Computed values

| formula | symmetry | system | functional | remark | result | lab value |
|---|---|---|---|---|---|---|
| C8H7BrO2 | P-1 | biaxial ε∥ = +1%, (001) plane | r2SCAN+D3(BJ) | doubtful | hole effective mass (harmonic mean over directions) 3.626 m_e | - |
| AgPtB | P-3m1 | - | HSE06 hybrid DFT | doubtful: the cells may differ in a second way, such as a distortion that only some of them made, so their differences needn't come from the stated change | density of states within about 0.4 eV of the Fermi energy 0.331 states/eV per atom | - |
| In5AlGa2PAs7 | Pm | -4.5% biaxial strain in the (100) plane | HSE06 hybrid DFT | - | largest Ga–ligand distance in the first coordination shell 2.476 angstrom; strain component in the direction normal to (100) 3.224 % | - |
| ordered Mg0.25Cd0.25Hg0.5Se | Pmm2 | - | PBEsol+D3(BJ) | doubtful: it includes the strain energy of another functional's geometry | formation enthalpy -0.45 eV per atom | - |
| Ga4AlN3As2 | Cm | - | r2SCAN meta-GGA | - | density ρ 5.524 g/cm³; mean nearest-neighbour (NN) spacing 2.042 angstrom; lattice parameter along the a axis 11.49 angstrom; b 3.496 angstrom; c 8.662 angstrom; conventional unit cell angle β 120.6 degrees | - |
| MgCu7S5Se3 | P3m1 | biaxial ε∥ = +0.5%, (0001) plane | SOGGA | - | density of states within about 0.4 eV of the Fermi energy 0.730 states/eV per atom; ΔE vs. the undeformed cell 0.230 meV/atom; mean in-plane normal stress in the tension-positive convention 0.444 GPa | - |
| Y2Zr2Rh3 | R-3m | biaxial ε∥ = +1%, (0001) plane | rMS-RPBEl | - | density of states within about 0.2 eV of the Fermi energy 0.589 states/eV per atom | - |
| C18H10Cl2O2S2 | P-1 | uniaxial [100] strain of +1.5% | rVV10 | doubtful | electron effective mass m* 4.60 m_e | - |
| ZnS | Pm-3m | - | PET-OMAD-S (machine-learned potential) | - | mean atomic volume 15.4 Å³ per atom | ZnS (4-layer polytype, P63mc): volume = 19.81 Å³/atom (diffraction) |
| PtLi | Pmmn | - | DFT (PBEsol) | - | density of states within about 0.2 eV of the Fermi energy 0.559 states/eV per atom; ⟨vF⟩ 4.453 10⁵ m/s | - |
| YZr2Co2 | I4/mmm | - | r2SCAN meta-GGA | - | density of states within about 0.2 eV of the Fermi energy 0.621 states/eV per atom | - |
| TiSe2 | R-3m | +0.8% biaxial strain in the (0001) plane | rev-vdW-DF2 | - | mean atomic volume 22.7 Å³ per atom | unstrained TiSe2 (P-3m1): volume = 21.80 Å³/atom (diffraction) |
| ordered Sr2Zn0.5Cd0.5O3 | C2/m | under 6 GPa pressure | HSE06 hybrid DFT | - | lattice parameter along the a axis 5.244 angstrom; b 13.15 angstrom; c 5.240 angstrom; density ρ 5.830 g/cm³; mean nearest-neighbour (NN) spacing 2.172 angstrom; smallest first-neighbour distance of zinc 1.890 angstrom | - |
| CoCrSb | Pnma | - | DFT (PBEsol) | - | total magnetic moment per atom 0.00 μ_B/atom | - |
| ZnSb2O6 | C2/m | - | DFT (PBEsol) | - | electron effective mass m* 0.20 m_e | - |
| CuSnZn2O4 | Imm2 | under 4 GPa pressure | DFT-LDA | - | density of states within about 0.2 eV of the Fermi energy 0.385 states/eV per atom | - |
| EuAgSeF | P4/nmm | - | HSE06 hybrid DFT | - | largest local magnetic moment (spin contribution) 6.714 Bohr magnetons | - |
| ordered CdS0.4Se0.2Te0.4 | Cm | - | r2SCAN meta-GGA | doubtful | hole effective mass (harmonic mean over directions) 0.256 m_e | - |
| Fr3HBr2 | P-3m1 | - | PET-MAD-S 1.6+D3(BJ) (machine-learned potential) | - | formation enthalpy -1.39 eV per atom | - |
| Co4NiCu | P-6 | - | EAM (force field) | - | G_VRH 67.13 GPa; Young's modulus (Voigt–Reuss–Hill average) 178.3 GPa; elastic stiffness coefficient c11 267.2 GPa; elastic stiffness coefficient c12 146.6 GPa; elastic stiffness coefficient c13 103.9 GPa; elastic stiffness coefficient c33 315.0 GPa | - |
| BaMoSe4 | I41/a | - | DFT-LDA | - | computed minimum direct band gap 0.659 eV | - |
| Mo2PtSe6 | C2/m | - | r2SCAN+rVV10 | - | lattice parameter along the a axis 14.30 angstrom; b 3.413 angstrom; c 8.598 angstrom; density ρ 7.229 g/cm³; mean nearest-neighbour (NN) spacing 2.503 angstrom; conventional unit cell angle β 109.5 degrees | - |
| Li3TaO4 | I-43m | - | HSE06 hybrid DFT | - | computed minimum direct band gap 6.139 eV; G_VRH 66.84 GPa; Young's modulus (Voigt–Reuss–Hill average) 165.6 GPa; elastic stiffness coefficient c11 160.8 GPa; elastic stiffness coefficient c12 78.25 GPa; elastic stiffness coefficient c44 92.36 GPa | Li3TaO4 (alloy, Fm-3m): smallest direct gap = 4.95 eV (diffuse reflectance) |
| FeAu | R-3m | - | DFT-LDA | doubtful: it includes the strain energy of another functional's geometry | energy difference ΔE with respect to the P4/mmm phase 76.49 meV/atom | - |